First-principles data

Formula & Symmetry & Case & Theory & Remark & Result & expt. \\
\hline
monoclinic ordered Al$_{1.5}$Ga$_{0.5}$O$_3$ & Cm & -4.5% biaxial strain in the (010) plane & HSE06@PBE & - & computed lowest direct band-gap energy E$_{dir}$ 6.289 eV & Al1.5Ga0.5O3 (alloy, R-3c): band gap 7.88 eV (film, XPS energy-loss onset) \\
trigonal HfZrTiN$_3$ & P3m1 & -0.8% biaxial strain in the (0001) plane & r²SCAN & - & cell length a 3.133 Å; c 15.48 Å; ρ$_{calc}$ 9.075 g/cm³; mean nearest-neighbour (NN) spacing 2.206 Å; minimum first-shell distance around N 2.147 Å; largest N–ligand distance in the first coordination shell 2.302 Å & - \\
trigonal In$_2$AlPSb$_2$ & P3m1 & - & GGA-PBEsol & - & volume per atom 30 Å³ per atom & - \\
SnS & - & nanosheet & r²SCAN & doubtful: it relaxed to a cell whose proportions differ from the given one's by over 8% & lowest Γ-point phonon frequency excluding acoustic modes (imaginary reported as negative) 62.97 cm^-1 & - \\
TaSnS4 & - & sheet & GGA-PBE & - & D(E) averaged from about 0.2 eV below to about 0.2 eV above E$_F$ 0.379 states/eV per atom & - \\
rhombohedral ordered Si$_{0.5}$Ge$_{0.5}$ & R$\bar{3}$m & +1% biaxial strain in the (10-10) plane & GFN1-xTB (tight binding) & - & lowest Γ-point phonon frequency excluding acoustic modes (imaginary reported as negative) 71.70 cm^-1 & - \\
trigonal HfTa$_2$C$_3$ & P$\bar{3}$m1 & - & SevenNet-0 (machine-learned potential) & - & bulk elastic modulus 293 GPa & - \\
Y6ScGaN8 & C2/m & - & GGA-PBEsol & - & computed E$_{gap}$ 0.2 eV & - \\
monoclinic ordered LiGa$_{0.5}$Al$_{0.5}$O$_2$ & C2/m & -1.5% biaxial strain in the (010) plane & GGA-PBEsol & - & effective mass of electrons 0.48 m_e & - \\
tetragonal Li$_6$CoO$_4$ & P4$_2$/nmc & - & SCAN & - & effective mass of electrons 2.57 m_e & - \\
Mg2La & Immm & - & r²SCAN & - & volume per atom 28 Å³ per atom & Mg2La (Fd-3m): volume 28.49 Å³/atom (295 K, diffraction) \\
cubic ScPb$_2$TaS$_6$ & Fm$\bar{3}$m & - & SevenNet-l3i5 (machine-learned potential) & - & ΔH$_f$ -0.8 eV/atom & - \\
TaSi3Ge4 & P-43m & - & SevenNet-0 (machine-learned potential) & without LO-TO splitting & highest-frequency Γ mode without LO–TO splitting 327 cm^-1 & - \\
SrCaAl2O6 & P4/mmm & - & GGA-PBE & - & volume per atom 11 Å³ per atom & - \\
CsRbF2 & P4/mmm & - & LDA & - & effective mass of electrons 0.44 m_e & - \\
orthorhombic HfW$_3$C$_2$N$_2$ & Pmm2 & - & PET-OMat-S (machine-learned potential) & without LO-TO splitting & highest-frequency Γ mode without LO–TO splitting 706 cm^-1 & - \\
PtSe$_2$ & - & nanosheet, +1% uniaxial strain in its plane, at right angles to a shortest lattice vector, other dimensions held & LAK & - & computed lowest direct band-gap energy E$_{dir}$ 1.813 eV & - \\
CsRbFe2F8 & P4/nmm & - & r²SCAN & - & max. atomic spin moment m$_s$ 4.250 μ_B & - \\
zinc-blende InAs & F$\bar{4}$3m & +2% uniaxial strain along [111], other dimensions held & GGA-PBEsol & - & lowest Γ-point phonon frequency excluding acoustic modes (imaginary reported as negative) 202.4 cm^-1 & - \\
HgMgSeTe & P4/mmm & - & PET-OMat-S (machine-learned potential) & without LO-TO splitting & highest-frequency Γ mode without LO–TO splitting 171 cm^-1 & - \\
trigonal ScInV$_2$O$_8$ & P$\bar{3}$m1 & - & PBE+U & - & cell length a 5.751 Å; c 5.991 Å & - \\
orthorhombic FeTa$_2$VO$_8$ & Imm2 & - & r²SCAN & - & max. atomic spin moment m$_s$ 4.110 μ_B & - \\
Ca₂SeSO₆ & No. 31 & - & MS2 & - & computed E$_{gap}$ 4.7 eV & - \\
La2ReO5 & I4/m & -1.5% uniaxial strain along [110], other dimensions held & GGA-PBEsol & - & strain energy 2.679 meV/atom; uniaxial stress (+ tensile, − compressive) -3.495 GPa & - \\
orthorhombic AuAsH$_4$ & Cmmm & at 4.5 GPa & PBE+D3(BJ) & doubtful: the k-mesh, or the interpolation on it, may be too coarse & D(E) averaged from about 0.2 eV below to about 0.2 eV above E$_F$ 0.149 states/eV per atom & - \\
Pd3PtGe2V2 & Pm & - & r²SCAN & doubtful: it includes the strain energy of another functional's geometry & ΔH$_f$ -0.3 eV/atom & - \\
tetragonal Mg$_4$CBr$_4$ & I4/mmm & at 6 GPa & HSE06@PBE & - & computed lowest direct band-gap energy E$_{dir}$ 2.143 eV & - \\
monoclinic AlB$_2$N$_3$ & Cm & - & MS2 & - & directionally averaged hole effective mass (harmonic mean) 1.076 m_e & - \\
orthorhombic BN & Fmm2 & +2.4% biaxial strain in the (010) plane, other dimensions held & LDA & - & lowest Γ-point phonon frequency excluding acoustic modes (imaginary reported as negative) 741.8 cm^-1 & - \\
rhombohedral La$_2$FeAlO$_6$ & R$\bar{3}$ & +0.8% biaxial strain in the (0001) plane & GGA-PBE & - & max. atomic spin moment m$_s$ 3.999 μ_B & - \\
CdInAlS$_4$ & - & nanosheet & HSE06@PBE & doubtful & CBM depth below vacuum 4.1 eV & - \\
Cd₃SSeTe & No. 156 & - & HSE & - & computed lowest direct band-gap energy E$_{dir}$ 0.868 eV & - \\